Simulation summary

Crystal & Symmetry & Case & Method & Remark & Result & experiment \\
\hline
(001)-oriented Al4O11Y4 surface & P1 & - & r2SCAN meta-GGA & may be polar & E_surf 1.79 J/m2 & - \\
simple cubic arsenic & - & - & r²SCAN+rVV10 & - & bulk modulus 89 GPa & As (R-3m): bulk modulus 63.1 GPa (298 K) \\
RuTa2 & I4/mmm & - & r2SCAN meta-GGA & - & theoretical energy gap 0.00 eV & - \\
aluminium monotelluride & R3m & - & HSE06+D3 & - & mean atomic volume 29.3 Å³ per atom & - \\
CuInMg2Se4 & Cm & - & r²SCAN+rVV10 & - & ΔHf -0.96 eV/atom & - \\
Ge2LuMn6Sn4 & P6/mmm & - & r2SCAN meta-GGA & - & ΔHf -0.22 eV/atom & - \\
gamma-YDS & - & - & r2SCAN meta-GGA & - & κ_lat along the a axis at 300 K from the phonon Boltzmann equation in r2SCAN 5.61 W/mK; b-axis κl at T = 300 K obtained by solving the BTE with the r²SCAN functional 5.71 W/mK; lattice contribution to the c-axis thermal conductivity at 300 K from Boltzmann transport theory at the r2SCAN level 6.18 W/mK; cutoff MFP giving half of the total lattice thermal conductivity at 300 K by the BTE with the r2SCAN meta-GGA 36.3 nm; κL (avg., isotopically pure, 300 K, r2SCAN-BTE) 5.88 W/mK; four-phonon contribution to the total scattering rate of heat-carrying phonons at 300 K (BTE, r2SCAN) 12.6 % & Y2Si2O7 (C2/m): thermal conductivity 6.3 W/(m K) (polycrystal, 295 K, steady-state thermoreflectance), thermal conductivity 5.4 W/(m K) (295 K) \\
Li2ZrWO6 & R3 & (10-14) surface & DFT (PBEsol) & - & E_surf 1.26 J/m2 & - \\
Cd6SnO8 & Fm-3m & - & Boltzmann equation in r²SCAN & - & ratio of coherence conductivity κc to total lattice thermal conductivity κL at 300 K (BTE with the r2SCAN functional) 10.34 %; κL anisotropy (max/min) at 300 K from the r²SCAN phonon BTE 1.00; minimum principal component of κph(300 K) from the BTE at the r²SCAN level 4.28 W/mK; mean phonon Γ/ω (r2SCAN, 300 K) 4.8 %; κl,avg at T = 300 K (r²SCAN) 4.28 W/mK & - \\
titanium monoarsenide & P63/mmc & - & r2SCAN meta-GGA & - & electrical resistivity due to phonon scattering at 300 K in the direction of highest conductivity (r²SCAN plus any spin-orbit coupling correction) 33.18 μΩ-cm & - \\
Ge2Te3 & R-3 & - & HSE06+D3 & - & ΔHf 0.00 eV/atom & - \\
tristrontium uranate & P21/c & - & HSE06 hybrid DFT & - & a-axis lattice thermal conductivity at 300 K (BTE, HSE06) 1.54 W/mK; phononic thermal conductivity κph parallel to the crystallographic b axis at 300 K from the BTE at the HSE06 level 1.49 W/mK; κL along c at 300 K (HSE06, phonon BTE) 1.53 W/mK; phonon mean free path at 50% cumulative lattice thermal conductivity at 300 K (BTE, HSE06) 6.9 nm; average lattice thermal conductivity without isotope scattering at 300 K from the Boltzmann transport equation using HSE06 1.52 W/mK; fraction of the scattering of heat-carrying phonons arising from four-phonon (4ph) processes in an HSE06 Boltzmann transport calculation at 300 K 23.3 % & - \\